How well do first-principles methods describe MnUSe3 (Cmcm)?

### Volume
| source | value | notes |
|---|---|---|
| r²SCAN | 23.14 Å³/atom | calculated |
| lab | 22.84 Å³/atom | diffraction |

### Density
| source | value | notes |
|---|---|---|
| r²SCAN | 7.6 g/cm³ | calculated |
| lab | 7.63 g/cm³ | orthorhombic, X-ray density |